First-principles data

FeB (Cmcm) was studied in r2SCAN meta-GGA, where its density ρ equals 6.87 g/cc, its formation energy with respect to competing phases equals -51 meV per atom, its energy of cohesion equals 5.69 eV atom⁻¹ and its DOS(E_F) equals 0.46 per eV per atom. In the lab, FeB (Pnma) shows a density of 6.75 g/cm³.
The (11-1) surface plane of monoclinic SnIrSe (No. 14) was studied in r2SCAN meta-GGA, where its surface energy equals 1.21 J m-2.
Within r2SCAN meta-GGA, the (110) surface plane of monoclinic Ag2CdSiS4 (No. 7) is found to have a surface energy of 0.30 J m-2.
Within strained cells' levels (r²SCAN, without spin-orbit coupling), MgHgSi2P4 (I-4) is found to have a DP constant for holes of 1.4 eV.
Within strained cells' stresses (r²SCAN+U), tetragonal Sr5Cu2O8 (No. 139) is found to have a longitudinal (P-wave) modulus fed into AMSET of 170 GPa.
Within r2SCAN meta-GGA, the (210) surface of B2 FeCo (Pm-3m) is found to have a work function φ of 4.33 eV.
tetragonal In8Te (No. 139) was studied in r2SCAN meta-GGA, where its ratio of the second-largest to the largest principal plasma energy equals 0.92, its total solar absorptance of a smooth, flat surface equals 16 %, its luminous transmittance in daylight (200 nm film) equals 0.00 %, its Q_LSP (−ε′/ε″) at 555 nm equals 1.78, its 555 nm reflectivity equals 83 % and its variation of reflectance R with polarisation at 555 nm equals 1 points.
Within r2SCAN meta-GGA, the (210) surface plane of cubic AuSb (No. 225) is found to have a surface energy of 0.53 J m-2.
The (111) surface of Y2FeCrO6 (P21/c) was studied in r2SCAN meta-GGA, where its ionisation energy equals 5.20 eV.
tetragonal Ba2Zn (No. 139) was studied in vdW-DF-cx, where its formation energy equals -0.16 eV atom⁻¹.
Within the bands' velocities (r²SCAN, with PBEsol's spin-orbit correction), monoclinic BaHg2Sn2 (No. 12) is found to have a plasma frequency (r2SCAN, with any SOC correction) of 2.21 eV.
Within r2SCAN meta-GGA, orthorhombic YRu2Al10 (No. 63) is found to have an RMS Fermi velocity v_F,rms of 3.43 10⁵ m/s, a plasma frequency along the a axis of 2.00 eV, an ω_p,b of 2.25 eV and a ħω_p,c of 2.23 eV.
Within r²SCAN+rVV10, triclinic Bi4O7 (No. 2) is found to have a density ρ of 9.30 g/cc, a formation energy with respect to competing phases of -10 meV per atom and an energy of cohesion of 3.97 eV atom⁻¹.
tetragonal CuCd2AlTe4 (No. 121) was studied in perturbation theory (r²SCAN), where its ε_∞ (AMSET input) equals 8.1.
monoclinic MnSc4Se7 (No. 8) was studied in r2SCAN meta-GGA, where its net spin moment equals 0.00 Bohr magnetons per atom.
rhombohedral BaGa2As2O7 (No. 155) was studied in Boltzmann equation in the hybrid HSE06, where its HSE06 mean relative line width of the phonon modes at 300 K from the Peierls-Boltzmann equation equals 28.01 %.
Within at 1064 nm, r²SCAN carried to HSE06's gap by Miller's rule, five-layer Aurivillius Sr2Bi4Ti5O18 (No. 41) (wavelength: 1064) is found to have a highest phase-matchable effective SHG coefficient at 1064 nm of 0.00 pm/V, a NLO FOM d²/n³ (phase-matched, 1064 nm) of 0.00 pm²/V², an orientationally averaged second-order non-linear coefficient d for a 1064 nm pump of 6.00 pm/V and a largest nonlinear optical coefficient d at 1064 nm with all waves polarised in the same direction of 11.93 pm/V.
Within r2SCAN meta-GGA, cubic WSi (No. 198) is found to have an RMS Fermi velocity v_F,rms of 4.25 10⁵ m/s, a plasma frequency along the a axis of 4.11 eV, an ω_p,b of 4.11 eV and a ħω_p,c of 4.11 eV.
monoclinic Fe2TiO5 (No. 15) was studied in Meep, on r²SCAN with the gap of HSE06, where its image contrast of the mask's dense lines equals 99.4 % and its mask-induced best-focus difference between two pitches equals 6.3 nm.
CaPtTeO6 (P312) was studied in DD-RSH-CAM with spin-orbit coupling, where its calculated DD-RSH-CAM direct–fundamental gap difference E_g,dir − E_g equals 0.09 eV.
monoclinic Cu2In2Se3S (No. 5) was studied in r²SCANh, where its calculated smallest direct gap equals 0.81 eV, its density ρ equals 5.50 g/cc and its formation energy with respect to competing phases equals 2 meV per atom. Experimentally, CuInSe1.5S0.5 (alloy, I-42d) has a band gap of 1.1 eV (film, 295 K, optical transmission).
Within r2SCAN meta-GGA, Zr2BN (Cmcm) is found to have a formation energy of -1.37 eV atom⁻¹.
Within r2SCAN meta-GGA, the (301) surface plane of tetragonal Fe2Be (No. 140) is found to have a surface energy of 2.73 J m-2.
Na2Ni7O14 (P-1) was studied in r²SCANh, where its calculated electronic band gap equals 1.45 eV.
Within r²SCAN+rVV10, the (011) surface plane of orthorhombic HgGeS (No. 59) is found to have a work function φ of 4.40 eV.
MgSnAsP (I212121) was studied in r²SCAN+rVV10, where its mean atomic volume equals 26.0 A^3/atom.
Within r²SCAN, Reuss's bound at 300 K, tetragonal Sc2ZrN3 (No. 139) is found to have a r2SCAN-calculated K_Reuss at 300 K of 223.5 GPa.
Within r2SCAN meta-GGA, tetragonal CdBeS2 (No. 122) is found to have an electronic dielectric permittivity ε_el (r2SCAN meta-GGA) of 5.37.
orthorhombic Li5PSe4Cl2 (No. 38) was studied in BSE on r²SCAN, where its chlorine K-edge XANES linear dichroic signal equals 0.10 Mb and its BSE core-exciton binding energy of the first Cl K-edge peak equals -4.0 eV.
Within r2SCAN meta-GGA, K6CoS4 (P63mc) is found to have a formation energy of -1.18 eV atom⁻¹.
Within r²SCAN+rVV10, orthorhombic Dy3Pd2In3 (No. 63) (remark: 4f moments left out) is found to have a net spin moment of 0.00 Bohr magnetons per atom.
Within HSE06+D3, orthorhombic Cu2ZnSiTe4 (No. 31) is found to have a formation energy of -0.23 eV atom⁻¹.